Calculated properties

spinel Co3O4 / PBE+D3 (remark: D3 may have made this false) / isotropic modulus of rigidity 81.9 GPa / tensile modulus (isotropic) 218 GPa / Poisson's ratio (polycrystalline average) 0.331 / single-crystal elastic constant C11 309 GPa / single-crystal elastic constant C12 168 GPa / single-crystal elastic constant C13 168 GPa [lab value: shear modulus 83.7 GPa (polycrystal, 295 K, resonant ultrasound spectroscopy), Young's modulus 219 GPa (polycrystal, 295 K, resonant ultrasound spectroscopy), Poisson's ratio 0.308 (polycrystal, 295 K, resonant ultrasound spectroscopy)]
CeWO4Cl in Pc / HSE06 / calculated min. direct gap 3.07 eV